Simulation summary

carbon diselenide in Pa-3 by r2SCAN+D3(BJ) → calculated bandgap 2.7 eV
Ag8Pd in P-3m1 by SevenNet-l3i5 (machine-learned potential) → volume 18 Å³/atom
HfZr2PdNi3Sb4 in Pm, (001) plane strained biaxially by +1.6% by hybrid DFT (HSE06) → calculated bandgap 0.0 eV
manganese monogermanide in Pm-3m, constrained to the MnSi lattice by DFT (r2SCAN) → bulk modulus B 347 GPa; vs experiment: MnGe (cubic B20, P213): bulk modulus 106 GPa (powder, neutron diffraction under pressure)
Co2Pd3Ni3 in Pmmm by DFT (PBEsol) → bulk modulus B 215 GPa
Ir2Rh4Al3Ge3 in Pmmm by DFT (PBEsol) → elastic-constant Debye temperature TD 359.6 K
MnS2 in R-3m by TM (remark: doubtful: it includes the strain energy of another functional's geometry) → heat of formation -0.7 eV per atom; vs experiment: MnS2 (hauerite, Pa-3): formation enthalpy -223.8 kJ/mol (298 K)
Mn2IrCo3Ga2 in P-4m2 by DFT (r2SCAN) → N(E) within ~0.2 eV of EF 0.744 states/eV per atom, spin polarization near EF -1.60 %, maximum site-projected spin moment 3.213 μ_B
karelianite (vanadium(III) oxide), (11-20) plane strained biaxially by +1% by hybrid DFT (HSE06) → maximum site-projected spin moment 1.898 μ_B; vs experiment: unstrained V2O3 (R-3c): ordered moment 1.2 μB (for V)
Nb3Cr3C2N4 in P3m1 by MS-B86bl → volume 10 Å³/atom
Ba2SrPbS4 in P2/m, constrained to the Ba2SrCaS4 lattice by DFT (r2SCAN) (remark: doubtful) → hole eff. mass (directional harmonic avg.) 0.586 m_0
Sc3HfCd4 in P4/mmm, on the lattice of Sc3HfZn4 by DFT (r2SCAN) → elastic stiffness constant C44 103.2 GPa, νH 0.354
LaCdAg3Si2 in Amm2 by DFT (r2SCAN) (remark: doubtful: it includes the strain energy of another functional's geometry) → heat of formation -0.3 eV per atom
C10F8 in P2_1/c, under an applied pressure of 0.5 GPa by r2SCAN+D3(BJ) (remark: doubtful) → hole eff. mass (directional harmonic avg.) 7.593 m_0
Na8Mo2N4SO3 in P1, at 2.5 GPa by DFT (PBEsol) (remark: doubtful) → hole eff. mass (directional harmonic avg.) 5.240 m_0
B20 nickel monosilicide in P2_13, +1.5% shear deformation between [001] and [110] by DFT (LDA) → calculated bandgap 0.0 eV; vs experiment: unstrained NiSi (Pnma): band gap 0 eV (metallic, no gap)
TaMoW2 in Fm-3m by DFT (PBEsol) → volume 16 Å³/atom
LuSiO in R-3m by DFT (PBEsol) → elastic stiffness constant C13 63.63 GPa, elastic stiffness constant C33 195.1 GPa, elastic stiffness constant C44 79.88 GPa, median energy of optical transitions 3.657 eV, νH 0.247, polycrystalline longitudinal elastic wave velocity vl 5.311 km/s
SrNbNO2 in Ima2, under an applied pressure of 5 GPa by DFT (r2SCAN) → calculated lowest direct bandgap 1.681 eV; vs experiment: SrNbNO2 (alloy, I4/mcm) at ambient pressure: band gap 1.9 eV (optical absorption edge)
Pb3CdSSe3 in P4mm, -1% biaxial strain in the (001) plane by WC → E_strain 2.508 meV/atom, average in-plane stress (tensile positive) -1.528 GPa
TiW2Al5 in P4/mmm, +1% uniaxial strain along [110] by DFT (r2SCAN) → unit-cell parameter a 3.889 Å, lattice parameter c 8.053 Å, ρ 7.503 g/cc, ⟨dNN⟩ 2.737 Å, shortest bond length from Ti to its first coordination sphere 2.737 Å, longest Ti–X distance (X = first-shell neighbor) 2.802 Å
V3RhPt4 in Amm2 by DFT (r2SCAN) → longest Pt–X distance (X = first-shell neighbor) 2.810 Å
Sr2FeO4 in I4/mmm, spins up-down-up-down by hybrid DFT (HSE06) → magnetic moment 0.0 μB per atom
Ga4TaNb3O16 in C2, uniaxial strain ε = -3.6% along [001] by DD-r2SCANH → calculated lowest direct bandgap 5.469 eV
Ti3Rh6Fe2Co in C2/m by DFT (PBEsol) → N(E) within ~0.4 eV of EF 1.064 states/eV per atom, spin polarization near EF -16.23 %, maximum site-projected spin moment 2.240 μ_B
MgLa4Ag2Zn in R-3m by PET-OMat-S (machine-learned potential) → volume 29 Å³/atom
InAl4Sb2As3 in I-4m2 by hybrid DFT (HSE06) (remark: without LO-TO splitting) → maximum zone-center phonon frequency (no LO-TO splitting) 366 cm-1
Hf8NiCo3 in P4/mmm by DFT (PBEsol) → magnetic moment 0.1 μB per atom
Ag3CuRu2 in Amm2, +1.5% biaxial strain in the (001) plane, other dimensions held by CHGNet 0.3.0 (machine-learned potential) → E_strain 7.406 meV/atom, average in-plane stress (tensile positive) 4.702 GPa
Mo3C in Pnma by hybrid DFT (HSE06) → N(E) within ~0.4 eV of EF 0.391 states/eV per atom
V3Se4 in P-1, uniaxial strain ε = +0.75% along [001] by DFT (PBEsol) → volume 17 Å³/atom; vs experiment: unstrained V3Se4 (C2/m): volume 18.24 Å³/atom (diffraction)
tetragonal CHN in I4mm, under an applied pressure of 3 GPa by PBEsol+D3 (remark: doubtful) → hole eff. mass (directional harmonic avg.) 2.242 m_0